{"compound": "monoclinic stannous chloride", "space_group": "C2/m", "system": "free-standing 2D crystal, 2 layers", "method": "rVV10", "remark": "doubtful: the cells may differ in a second way, such as a distortion that only some of them made, so their differences needn't come from the stated change", "ionization potential [eV]": 6.68, "measured": "SnCl2 (Pnma): ionisation energy 6.6 eV (film, UPS)"}
{"compound": "tetragonal Zr2FePtSb2", "space_group": "I-42d", "system": "neutral point defect V_Pt, 24-atom cell", "method": "PBEsol", "calculated widest gap near the Fermi level [eV]": 0.598, "calculated gap between filled and empty levels [eV]": 0.598}
{"compound": "cubic TiCo4Cu", "space_group": "F-43m", "system": "point defect Pt_Cu, 1 in 4", "method": "PBEsol", "lattice constant a [Å]": 6.530, "mean distance from the doped site to its 16 nearest neighbours [Å]": 2.747, "change in volume per atom [%]": 1.154}
{"compound": "Ga7HgP4As4", "space_group": "P1", "system": "close pair", "method": "MS1", "remark": "doubtful: it includes the strain energy of another functional's geometry", "interaction energy of the pair (negative for attraction) [eV]": -0.279}
{"compound": "Ti4SiBi2", "system": "(101) thin film, about 9 Å thick (on the ordered crystal's own axes), with Hf for the outermost Ti", "method": "HSE06", "work function [eV]": 3.58}
{"compound": "monoclinic Ta4WC2N3", "space_group": "Cm", "system": "neutral point defect N_C (site 2 of 2), 30-atom cell", "method": "PBEsol", "density of states within about 0.4 eV of the Fermi level [states/eV per atom]": 0.278}
{"compound": "rhombohedral Pt4CuAl7", "space_group": "R3m", "system": "neutral point defect Cu_Al (site 1 of 7), 48-atom cell", "method": "r2SCAN", "density of states within about 0.4 eV of the Fermi level [states/eV per atom]": 0.371}
{"compound": "orthorhombic ZrIrGa2", "space_group": "Cmcm", "system": "(010)-oriented surface, 9.7 Å film", "method": "r²SCAN+rVV10", "density of states within about 0.2 eV of the Fermi level [states/eV per atom]": 0.626}